Formula & Space group & lab value & Functional & Volume [Å³/atom] \\
\hline
Sr2PbO4 & Pbam & volume = 15.47 Å³/atom (diffraction) & GGA-PBE & 16 \\
EuAcO2Se & P3m1 & - & r²SCAN & 21 \\
Hg$_3$AsSe$_4$Cl & P6$_3$mc & - & rev-vdW-DF2 & 27 \\
Hg$_2$CdO$_3$ & Cmcm & - & r2SCAN+rVV10 & 15 \\
double perovskite Sr$_2$VMoO$_6$ & - & - & r²SCAN & 12 \\
LaCu2AuSi & I4mm & - & r²SCAN & 18 \\
Si$_3$ON$_3$H & Cc & - & r²SCAN & 12 \\
LaPtSi & P6$_3$/mmc & - & r²SCAN & 22 \\
Nb$_3$N$_3$Br$_2$F & Pmmn & - & r2SCAN+rVV10 & 19 \\
RbBiHf$_2$O$_6$ & R3 & - & HSEsol & 14 \\
Mn2P & P4/nmm & Mn2P (P-62m): volume = 12.26 Å³/atom (diffraction) & r²SCAN & 13 \\
Ba$_6$MgSnO$_2$ & Fm$\bar{3}$m & - & r2SCAN+rVV10 & 33 \\
Ti2TcPt & Fm-3m & - & r²SCAN & 15 \\
KNaMn$_2$O$_4$ & P2$_1$/m & - & r2SCAN+U+rVV10 & 12 \\
Ce$_2$MnFe$_3$ & R$\bar{3}$m & - & r²SCAN & 17 \\
Ni$_2$MnBr$_6$ & P$\bar{3}$1m & - & r2SCAN+U & 26 \\
Y$_2$CF$_2$ & P$\bar{3}$m1 & - & r2SCAN+rVV10 & 15 \\
LuCuS$_2$ & Pnma & volume = 20.06 Å³/atom (diffraction) & r2SCAN+rVV10 & 19 \\
CuAuI$_4$ & P2/c & - & GGA-PBE & 40 \\
YPtAs-type BaPtAs & P63/mmc & - & r2SCAN+rVV10 & 26 \\
Li2CuN & P-3m1 & - & r2SCAN+rVV10 & 11 \\
strontium iodide & C2/m & SrI2 (Pbca): volume = 41.18 Å³/atom (diffraction) & r2SCAN+rVV10 & 52 \\
Ba2Lu2O5 & Ima2 & - & HSE06 & 18 \\
Tm$_4$Nb$_2$O$_{11}$ & P1 & - & GGA-PBE & 13 \\
K$_4$Sc$_5$S$_{10}$ & C2/m & - & r²SCAN & 24 \\
pyrite-type CdSe$_2$ & Pa$\bar{3}$ & - & r²SCAN & 25 \\
FeGa2Se4 & I-4 & - & r²SCAN & 24 \\
AcCoO$_3$ & R$\bar{3}$c & - & r²SCAN & 12 \\
ScPt$_2$Be & P4/mmm & - & r²SCAN & 14 \\
LaPt$_3$B & Pm$\bar{3}$m & - & GGA-PBE & 17 \\
CeUNi2Al & Cmmm & - & r²SCAN & 19 \\
Y(CO3)(OH)·H2O & Cmc21 & - & r2SCAN+rVV10 & 9 \\